DFT results

Within PBEsol, the (001) surface plane of orthorhombic MgCdO$_{2}$ (Pmmn) (12.8 Å film) is found to have a surface energy of 1.2 J/m2.
Within HSE06, the point defect Ga$_\text{Cd}$ (4-fold site) in rhombohedral NaCd$_{4}$As$_{3}$ (R$\bar{3}$m) (1 in 16) is found to have a density of states within about 0.4 eV of the Fermi energy of 0.080 states/eV per atom.
Within PBEsol, the neutral point defect V$_\text{S}$ (site 3 of 7) in monoclinic MgCd$_{2}$Zn$_{4}$S$_{7}$ (Cm) (28-atom cell, from the pure elements) is found to have a defect formation enthalpy ΔH$_{f}$ of 2.9 eV.
The point defect In$_\text{Ag}$ in tetragonal SrAu$_{2}$Ag$_{2}$ (I4/mmm) (1 in 10) was studied in HISS, where its density of states within about 0.4 eV of the Fermi energy equals 0.318 states/eV per atom.
The neutral point defect Cu$_\text{Mn}$ in monoclinic MnCu$_{2}$O$_{5}$ (C2/m) (32-atom cell, from the pure elements) was studied in r2SCAN+rVV10 (remark: doubtful: it includes the strain energy of another functional's geometry), where its defect formation enthalpy ΔH$_{f}$ equals 6.0 eV.
Within r²SCAN, tetragonal FePdAl$_{2}$ (P4/mmm) is found to have a lattice constant a of 2.936 Å and a c-axis length of 5.892 Å.
The point defect Ir$_\text{Pb}$ in B1 lead(II) sulfide (1 in 16) was studied in PBEsol, where its lattice constant a equals 5.852 Å, its mean dopant–neighbour distance over the 6 closest atoms equals 2.442 Å and its atomic volume change ΔΩ/Ω$_{0}$ equals -2.608 %.
B27 titanium monosilicide was studied in HSE12s+SOC, where its mean atomic volume equals 14 Å^3/atom.
Within r²SCAN, wolframite-type scandium tantalate (P2/c) is found to have a mean nearest-neighbour (NN) distance of scandium for a coordination number of 6 of 2.123 Å.
Within MS-B86bl, NbBC (P-6m2) is found to have an enthalpy of formation of -0.2 eV per atom.
The (11$\bar{2}$0) surface plane of rhombohedral K$_{5}$AuP$_{2}$ (R$\bar{3}$m) (13.9 Å film) was studied in PET-OMat-S (machine-learned potential), where its surface energy equals 0.3 J/m2.
Ag2MnAlS4 (I-4) was studied in PBEsol (remark: doubtful: the average over energy may be far from the value at the Fermi level itself, and can even change the other way), where its density of states within about 0.4 eV of the Fermi energy equals 0.319 states/eV per atom.
orthorhombic-II hafnia was studied in PBEsol, where its mean atomic volume equals 10 Å^3/atom. In the lab, HfO2 (P21/c) shows a volume of 11.53 Å³/atom (diffraction).
Within PBEsol, the point defect Sn$_\text{Ti}$ in a sheet of TiZrTaSe$_{6}$ (1 in 4) is found to have an energy of substitution of 2.9 eV.
A neutral S vacancy (site 6 of 6) in Zn7S6Te (R3m) (42-atom cell) was studied in HSE06, where its calculated widest DOS gap near the Fermi level E$_{F}$ equals 0.784 eV and its calculated energy gap between occupied and unoccupied states equals 0.784 eV.
Within r²SCAN, Zn substituting for Ni (next to 6 Co and 6 Ni) in Co3Ni3Cu4 (P3m1) (16.7% Zn) (remark: doubtful) is found to have a spin polarisation of the electronic states near the Fermi level of -52.95 %.
Within vdW-DF2, the (100) surface plane of tetragonal MnFe$_{7}$ (I4/mmm) (3.9 Å film) is found to have a density of states within about 0.2 eV of the Fermi energy of 1.490 states/eV per atom, a spin polarisation of the electronic states near the Fermi level of -23.19 % and a maximum site-projected spin moment of 2.688 μ_B.
orthorhombic HfZr$_{5}$Al$_{6}$ (Ima2) (far pair) was studied in LDA, where its density of states within about 0.4 eV of the Fermi energy equals 0.815 states/eV per atom.
orthorhombic TiRuNiPt (Pmmm) was studied in r²SCAN, where its mean atomic volume equals 14 Å^3/atom.
Within HSE06, Ba2Se3S (P1) is found to have a calculated widest DOS gap near the Fermi level E$_{F}$ of 1.729 eV and a calculated energy gap between occupied and unoccupied states of 1.729 eV.
Within r2SCAN+D3(BJ), a 2D slab of orthorhombic DySI (Pmmn) (1 layer) (remark: not the ground state) is found to have a maximum site-projected spin moment of 4.819 μ_B.
Within LDA, a 2D slab of orthorhombic Hf$_{2}$SSe$_{3}$ (Pmn2$_{1}$) (2 layers) is found to have an effective mass of electrons of 0.33 m_e.
The neutral point defect V$_\text{Mg}$ in D019 Mg$_{3}$Y (P6$_{3}$/mmc) (24-atom cell, Mg-rich) was studied in MACE-MPA-0 (machine-learned potential), where its defect formation enthalpy ΔH$_{f}$ equals 1.3 eV.
Within r2SCAN+rVV10, the (11$\bar{2}$0) surface plane of rhombohedral K$_{4}$ZnSb$_{2}$ (R$\bar{3}$m) (14.8 Å film) is found to have an ionization potential of 3.1 eV.
monoclinic Pb$_{3}$GeSi$_{4}$C$_{4}$Sn$_{4}$ (C2) was studied in SevenNet-0 (machine-learned potential) (remark: doubtful: it relaxed to a cell whose proportions differ from the given one's by over 8%), where its maximum phonon frequency at Γ (simulation cell) equals 795.8 cm-1.
The (10-10) surface of BaMgAu (P-62m) (14.0 Å film) was studied in HSE06 (remark: doubtful: it includes the strain energy of another functional's geometry), where its surface energy equals 0.6 J/m2.
tetragonal Ti$_{3}$Mo$_{2}$Ni (P4/mmm) was studied in HISS, where its density of states within about 0.4 eV of the Fermi energy equals 0.812 states/eV per atom.
The neutral point defect V$_\text{Ca}$ in orthorhombic calcium hafnate (CaHfO$_{3}$) (Imma) (30-atom cell) was studied in PBEsol, where its total spin magnetic moment of the cell equals 2 μ_B and its maximum site-projected spin moment equals 0.372 μ_B.
The point defect Ag$_\text{Ir}$ (next to 8 Cu, 2 Ir and 2 Pt) in monoclinic Ir$_{3}$PtCu$_{4}$ (C2/m) (8.33% Ag) was studied in HSE06, where its density of states within about 0.4 eV of the Fermi energy equals 0.654 states/eV per atom.
Within HSE06, the (10$\bar{1}$0) surface plane of hexagonal CePtIn (P$\bar{6}$2m) (19.5 Å film) (remark: doubtful: it includes the strain energy of another functional's geometry) is found to have a surface energy of 1.4 J/m2.
Within r2SCAN+D3(BJ), a neutral Cu-on-Ag antisite (site 2 of 3) in Ag6Cu (I4/mmm) (35-atom cell) is found to have a density of states within about 0.4 eV of the Fermi energy of 0.260 states/eV per atom.
IrCoPbO6 (P312) was studied in LDA, where its density of states within about 0.4 eV of the Fermi energy equals 0.682 states/eV per atom.